Simulation summary

* 2H-copper gallium oxide: HSEsol computed minimum direct energy gap 3.461 eV [expt.: CuGaO2 (Pna21): band gap = 1.47 eV (powder, diffuse reflectance absorption edge)]
* ordered Hg0.5Zn0.5Te in #156: DFT (PBEsol) ΔEf -0.24 eV atom⁻¹
* hafnium tungsten vanadium oxide Hf2WVO8 in #12, -3% biaxial strain in the (001) plane: DFT (PBE) d_max from W to its first coordination shell 1.997 Å, strain component in the direction normal to (001) 3.585 %
* Si2SnGeO8 in #35: MACE-MPA-0 (machine-learned potential) ΔEf -2.21 eV atom⁻¹
* Ta3NbN4O4 in Cm, -3% biaxial strain in the (100) plane: GLLB-SC (remark: doubtful) direction-averaged hole mass mh (harmonic mean) 1.368 m0
* Sn2Si3CGe4 in Imm2: PET-OMAD-S (machine-learned potential) ΔEf 0.26 eV atom⁻¹
* lithium manganese phosphate in #82: DFT (PBEsol) largest atomic spin magnetic moment 4.426 μB [expt.: LiMnPO4 (olivine, Pnma): ordered moment = 5.2 μB (for Mn, neutron diffraction)]
* ScTiN2 in P4/mmm, P4/mmm order with 22% unlike pairs: PET-OMat-S (machine-learned potential) cell volume per atom 10.5 A^3/atom
* theta-tantalum nitride in #187, +3.6% uniaxial strain along [0001]: DFT (PBEsol) (remark: without LO-TO splitting) highest-frequency Γ mode without LO–TO splitting 500 1/cm
* gallium aluminum arsenide GaAl2As3 in #119, +1% biaxial strain in the (001) plane: DFT (PBE) unit cell dimension a 4.103 Å, cell parameter along the c axis 17.02 Å, density ρ 4.040 g/cm^3, mean nearest-neighbour (NN) spacing 2.491 Å, shortest Al–X distance (X in the first shell) 2.489 Å, d_max from Al to its first coordination shell 2.492 Å
* Zn5S4Se in Imm2: TPSS (remark: doubtful: it includes the strain energy of another functional's geometry) ΔEf -0.75 eV atom⁻¹
* beta-cristobalite silica in #227, +1.2% uniaxial strain along [001]: DFT (PBEsol) energy relative to the unstrained structure 0.575 meV per atom, uniaxial stress (tension positive) 0.997 GPa
* ZnSnPAs in #24: DFT (PBE) computed minimum direct energy gap 0.387 eV
* InBN2 in #156: vdW-DF ΔEf 0.04 eV atom⁻¹
* platinum antimonide PtSb in #194, on the lattice of PtBi: RPBE average DOS within approximately ±0.2 eV of the Fermi level 0.548 states/eV per atom, average Fermi velocity 7.605 10⁵ m/s
* half-Heusler ScPtSb in #216: r2SCAN meta-GGA (remark: without LO-TO splitting) highest-frequency Γ mode without LO–TO splitting 228 1/cm
* defect chalcopyrite cadmium gallium selenide, -1% biaxial strain in the (001) plane: DFT (PBEsol) electron effective mass m* 0.13 m0 [expt.: unstrained CdGa2Se4 (I-4): electron mass = 0.14 m_e (single crystal, 13 K, analysis of measured exciton spectra)]
* hexagonal lanthana, at 3 GPa: DFT (PBEsol) unit cell dimension a 3.889 Å, cell parameter along the c axis 5.939 Å, density ρ 6.956 g/cm^3, mean nearest-neighbour (NN) spacing 2.404 Å, shortest La–X distance (X in the first shell) 2.337 Å, d_max from La to its first coordination shell 2.670 Å [expt.: La2O3 (P-3m1) at ambient pressure: a = 3.93, c = 6.139 Å (powder X-ray diffraction), density = 6.51 g/cm³ (theoretical full density)]
* Co3PdNi2 intermetallic in #156: DFT (PBEsol) average DOS within approximately ±0.2 eV of the Fermi level 1.053 states/eV per atom, spin polarisation of the electronic states near the Fermi level -69.17 %, largest atomic spin magnetic moment 1.856 μB
* Nb4VC2N3 in #187, -0.75% uniaxial strain along [11-20]: DFT (PBEsol) average DOS within approximately ±0.2 eV of the Fermi level 0.485 states/eV per atom, energy relative to the unstrained structure 0.887 meV per atom, uniaxial stress (tension positive) -3.464 GPa
* cubic Laves phase LuAl2 in Fd-3m: PW91 average DOS within approximately ±0.2 eV of the Fermi level 0.589 states/eV per atom
* Hf3S5Se in #156: PET-OMat-S+D3(BJ) (machine-learned potential) (remark: without LO-TO splitting) highest-frequency Γ mode without LO–TO splitting 332 1/cm
* In3AlPAs3 in #160, +0.75% biaxial strain in the (0001) plane: PET-OMat-S+D3(BJ) (machine-learned potential) cell volume per atom 26.6 A^3/atom
* silver chromium disulfide in #160, -2% uniaxial strain along [0001]: r2SCAN meta-GGA average transverse strain 0.721 %
* niobium telluride Nb4Te3 in #166: PET-OMat-S (machine-learned potential) cell volume per atom 21.2 A^3/atom
* PdAg3 in Pnnm: DFT (PBE) unit cell dimension a 4.976 Å, lattice parameter b 9.460 Å, cell parameter along the c axis 2.907 Å, density ρ 10.44 g/cm^3, mean nearest-neighbour (NN) spacing 2.874 Å
* GeSiSb2O in Cc: DFT (PBEsol) (remark: without LO-TO splitting) highest-frequency Γ mode without LO–TO splitting 793 1/cm
* Ba2LaNbO6 in C2/m, -1.5% biaxial strain in the (010) plane: DFT (PBEsol) energy relative to the unstrained structure 5.648 meV per atom, average in-plane stress (σxx + σyy)/2 (tensile > 0) -3.706 GPa
* MgAl3 in Cmmm: WC cell volume per atom 17.7 A^3/atom
* ordered In0.4Ga0.6N in #160: DFT (PBE) cell volume per atom 13.5 A^3/atom
* Tl4Ga4S3Se5 in #156: PBE+D3(BJ) (remark: doubtful: the gap is so narrow that the bands may be crossed or inverted) computed minimum direct energy gap 0.086 eV
* Lu2Mn2O7 in Fd-3m: DFT (PBEsol) polycrystalline shear modulus in the Voigt-Reuss-Hill approximation 117.8 GPa, isotropic Young's modulus in the Voigt–Reuss–Hill (VRH) scheme 299.5 GPa, c11 375.4 GPa, c12 139.7 GPa, c44 117.8 GPa, largest atomic spin magnetic moment 2.449 μB